the (001) monoclinic GeO₂ surface (9.6 Å film) was studied in r2SCAN+rVV10, where its computed lowest direct bandgap equals 2.836 eV. Experimentally, bulk GeO2 (rutile, P42/mnm) has a band gap of 4.6 eV. Within DFT (PBEsol), the (11-20) rhombohedral SrPbSe₂ surface (space group R-3m) (6.5 Å film) is found to have a computed lowest direct bandgap of 0.442 eV. the (10-11) rhombohedral CaSnO₃ surface (space group R-3) (4.5 Å film) was studied in DFT (r2SCAN), where its computed lowest direct bandgap equals 3.119 eV. The (11-20) surface of LaAuZnAs2 (space group P3m1) (6.5 Å film) was studied in vdW-DF3-opt1, where its computed lowest direct bandgap equals 0.688 eV. The (110) surface of In2NAs (space group Pmc21) (13.5 Å film) was studied in DFT (PBEsol), where its computed lowest direct bandgap equals 0.463 eV. Within rVV10, rhombohedral YZnPS (space group R-3m) is found to have a computed lowest direct bandgap of 0.912 eV. the (10-10) trigonal Cd₅ZnTe₆ surface (space group P31m) (20.4 Å film) was studied in hybrid DFT (HSE06), where its computed lowest direct bandgap equals 1.960 eV. the (110) orthorhombic CaBiO₂I surface (space group Cmcm) (5.2 Å film) was studied in HSE12, where its computed lowest direct bandgap equals 4.617 eV. α-V2O5 (space group Pmmn) was studied in r2SCAN+D3(BJ), where its computed lowest direct bandgap equals 2.405 eV. As measured, it has a smallest direct gap of 2.3 eV (powder, diffuse reflectance). Within hybrid DFT (HSE06), the (100) orthorhombic antiperovskite Sr₃SiO surface (10.6 Å film) is found to have a computed lowest direct bandgap of 0.453 eV. Measurements on Sr3SiO (Pnma) find an optical gap of 0.84 eV (from a Tauc plot for a direct gap, at room temperature, by diffuse reflectance, on a pressed powder). the (110) monoclinic Tl₅BiSe₄ surface (space group C2/m) (8.3 Å film) was studied in TASK, where its computed lowest direct bandgap equals 2.801 eV. The (010) surface of Cs2TlAs (space group P21/m) (7.5 Å film) was studied in hybrid DFT (HSE06), where its computed lowest direct bandgap equals 0.964 eV. monoclinic InAlPSb (space group Cc) was studied in evGW0@r2SCAN, where its computed lowest direct bandgap equals 1.730 eV. A sheet of YPSe4 (space group P-1) (2 layers) was studied in HISS, where its computed lowest direct bandgap equals 2.510 eV. Within hybrid DFT (HSE06), a free-standing 2D crystal of monoclinic W₂SeTe₃ (space group Cm) (1 layer) is found to have a computed lowest direct bandgap of 1.601 eV. Within hybrid DFT (HSE06), the (010) surface of KAuCl2 (space group C2/m) (14.8 Å film) is found to have a computed lowest direct bandgap of 4.866 eV. A free-standing 2D crystal of monoclinic Sb₂AsSe₂ (space group C2/m) (2 layers) was studied in HSE06+D3, where its computed lowest direct bandgap equals 1.065 eV. Within DFT (PBEsol), the (100) surface of Ag2GeS3 (space group Imm2) (7.6 Å film) is found to have a computed lowest direct bandgap of 0.704 eV. Measurements on bulk Ag2GeS3 (Cmc21) find a smallest direct gap of 2.13 eV (powder, UV-vis diffuse reflectance). orthorhombic Ag₃AsSe₄ (space group Pmn2₁) was studied in revTPSS, where its computed lowest direct bandgap equals 0.164 eV. Within DFT (r2SCAN), the (010) surface of In2B2As3Sb (space group Cm) (7.4 Å film) is found to have a computed lowest direct bandgap of 0.913 eV. Within hybrid DFT (HSE06), the (010) surface of YHOS (space group P21/m) (7.7 Å film) is found to have a computed lowest direct bandgap of 4.132 eV. the (110) cubic K₂NiF₆ surface (space group Fm-3m) (5.7 Å film) was studied in r2SCAN+rVV10, where its computed lowest direct bandgap equals 2.589 eV. orthorhombic Sn₂OFBr (space group Cmme) was studied in hybrid DFT (HSE06), where its computed lowest direct bandgap equals 2.707 eV. the (010) alpha-RuP₄ surface (space group P2₁/c) (9.3 Å film) was studied in HSEsol, where its computed lowest direct bandgap equals 1.174 eV. Measurements on bulk RuP4 (r, CdP4 type, P21/c) find a band gap of 0.38 eV (powder, 300 to 500 K, thermal gap, twice the resistivity activation energy, resistivity vs temperature).